β-cuprous aluminate was studied in WC (remark: doubtful: it includes the strain energy of another functional's geometry), where its energy of formation equals -1.92 eV/atom.

Within DFT (PBEsol), Pb2FeSnO6 (space group P4/mmm, no. 123) is found to have a net moment of 0.34 μB/atom.

As measured, unstrained SiO2 (C2221) has a volume of 15.08 Å³/atom (diffraction). Within Vashishta (force field), orthorhombic tridymite (silica) (space group C2221, no. 20) (under biaxial strain of -1% in the (001) plane) is found to have a volume of 14.1 Å³/atom.

Experimentally, CoTe (P63/mmc) has a density of 8.77 g/cm³ (B8) and a = 3.894 Å (NiAs type, nominal composition). Within DFT (PBEsol), CoTe (space group P63/mmc) is found to have a density of 9.118 g/cm³, a mean distance to the nearest neighbour of 2.590 Å, a lattice constant a of 3.876 Å, a lattice constant c of 5.221 Å and a mean distance from the Co site to its 8 nearest neighbours of 2.596 Å.